Crystal & Space group & Case & Theory & Remark & Result & experiment \\
\hline
Fe2BiO & P21/m & - & DFT (r2SCAN) & - & largest atom-resolved magnetic moment 3.46 μ_B; μ0M 0.00 T; abs(P(EF)) 0.00 %; energy of the lowest non-ferromagnetic order relative to the ferromagnetic state -45 meV per magnetic atom & - \\
chalcopyrite CdGeP2 & I-42d & - & DFT (r2SCAN) & - & magnetic moment per atom 0.00 μ_B/atom & - \\
CaZrGeO5 & P-1, #2 & - & DFT (r2SCAN) & - & magnetic moment per atom 0.00 μ_B/atom & - \\
La2Co3 & Cmce, #64 & - & DFT (r2SCAN) & - & magnetic moment per atom 0.00 μ_B/atom & - \\
Er2Cu(SeO4)2(TeO3)2 & P-1 & - & r²SCAN+U & 4f moments left out & largest atom-resolved magnetic moment 0.73 μ_B; μ0M 0.00 T; energy of the lowest non-ferromagnetic order relative to the ferromagnetic state -1 meV per magnetic atom & - \\
GdFeAl4 & Pmma, #51 & (211) facet & DFT (r2SCAN) & - & work function φ 4.11 eV & - \\
Mg8Pd2Pt & Immm, #71 & - & DFT (r2SCAN) & - & formation energy per atom -0.49 eV atom⁻¹ & - \\
orthorhombic CaTiO3 & Pnma & (001) surface & DFT (r2SCAN) & - & surface energy 1.13 J/m^2 & - \\
Ba5Mn5O14 & Ama2, #40 & - & DFT (r2SCAN) & - & theoretical bandgap 1.68 eV & - \\
Ti4GeSb2 & I4/mcm, #140 & - & DFT (r2SCAN) & the magnetic order is undecided & magnetic moment per atom 0.00 μ_B/atom & - \\
TiRh & P4/mmm, #123 & - & DFT (r2SCAN) & - & atomic volume 14.7 Å³ per atom & volume = 14.60 Å³/atom (diffraction) \\
Hf4TiN4 & I4/m, #87 & - & r²SCAN+DMFT at 600 K & - & percentage of magnetic-ion-derived states at the poorer edge of the DMFT gap Eg, reported as 0 if Eg is zero or set by a wide band 0.00 % & - \\